Simulation summary

## Cd$_2$Na$_2$SSe$_2$ [C2/m, monoclinic]
optB86b-vdW results
calculated band gap: 1.18 eV

## ZrSi$_7$ [Fm$\bar{3}$m, cubic], cell parameters taken from ZrAl$_7$
HSEsol results
calculated band gap: 0.00 eV

## ZnScMg$_2$ [F$\bar{4}$3m, cubic]
r2SCAN results
calculated band gap: 0.00 eV

## SnPbZnMgS$_4$ [P2/m, monoclinic], uniaxially strained by +2.4% along [010]
r2SCAN+rVV10 results
remark: doubtful: the gap is so narrow that the bands may be crossed or inverted
calculated band gap: 0.11 eV

## W2B [I4/mcm]
r2SCAN+SOC results
calculated band gap: 0.00 eV
measured: band gap = 0 eV (a metal, no gap)

## AlTeS [Cmcm, orthorhombic], at 4.5 GPa
PBEsol results
calculated band gap: 0.00 eV

## FeSi-type ruthenium monosilicide, uniaxially strained by -1% along [110]
r2SCAN results
calculated band gap: 0.24 eV
measured: unstrained RuSi (P213): band gap = 0.31 eV (activated resistivity)

## nickel monoxide [P3m1, trigonal]
PBEsol results
calculated band gap: 0.00 eV
measured: NiO (rock salt, Fm-3m): band gap = 3.7 eV

## bismuthinite (bismuth trisulfide) [Pnma, orthorhombic], +1.2% [010]/[100] shear strain
TPSS results
remark: doubtful: the k-points may have missed a band edge, or a crossing of bands
calculated band gap: 1.54 eV
measured: unstrained Bi2S3 (Pnma): band gap = 1.3 eV (direct)

## 1T-vanadium disulfide [P$\bar{3}$m1, trigonal], uniaxially strained by +2.4% along [11$\bar{2}$0]
r2SCAN-L results
calculated band gap: 0.00 eV

## Bi$_6$S$_2$Se$_2$Te$_5$ [C2/m, monoclinic]
HISS results
calculated band gap: 1.09 eV

## Hg$_3$MgS$_2$Te$_2$ [Amm2, orthorhombic], cell parameters taken from CdHg$_3$S$_2$Te$_2$
r2SCANh results
calculated band gap: 0.56 eV

## Ag2In2SeSTe2 [P1]
HSE06 results
calculated band gap: 1.04 eV

## aluminium arsenate [Fd$\bar{3}$m, cubic]
DD-RSH-CAM results
calculated band gap: 7.07 eV

## In2GaAlP4 [I-4]
HSE06 results
calculated band gap: 2.31 eV
measured: Al0.25Ga0.25In0.5P (alloy, F-43m): band gap = 2.25 eV (disordered alloy, at direct-indirect crossover composition)

## Al$_2$ZnGeN$_4$ [I$\bar{4}$2m, tetragonal]
HSE06 results
calculated band gap: 4.25 eV

## Hf2TiSe3Te3 [P3m1], +1.5% uniaxial strain along [11-20]
LDA results
calculated band gap: 0.00 eV

## SnAg$_5$ [R32, rhombohedral]
r2SCAN+D3(BJ)-ATM results
calculated band gap: 0.00 eV

## Zn$_3$HgCd$_2$Se$_6$ [P3m1, trigonal]
optB86b-vdW results
remark: doubtful: the gap is so narrow that the bands may be crossed or inverted
calculated band gap: 0.14 eV

## Cd$_2$RbCsAs$_2$ [P4mm, tetragonal]
HSE06 results
calculated band gap: 0.86 eV

## VSi [P2$_1$3, cubic], cell parameters taken from CrSi
r2SCAN results
calculated band gap: 0.00 eV

## SnFe$_5$ [Cmmm, orthorhombic]
HSE06 results
calculated band gap: 0.00 eV

## Al$_3$RhCo$_2$ [Cmmm, orthorhombic], cell parameters taken from Ru$_2$RhAl$_3$
r2SCAN results
calculated band gap: 0.00 eV

## ordered W$_{0.75}$Mo$_{0.25}$ [P4/nmm, tetragonal]
r2SCAN+SOC results
calculated band gap: 0.00 eV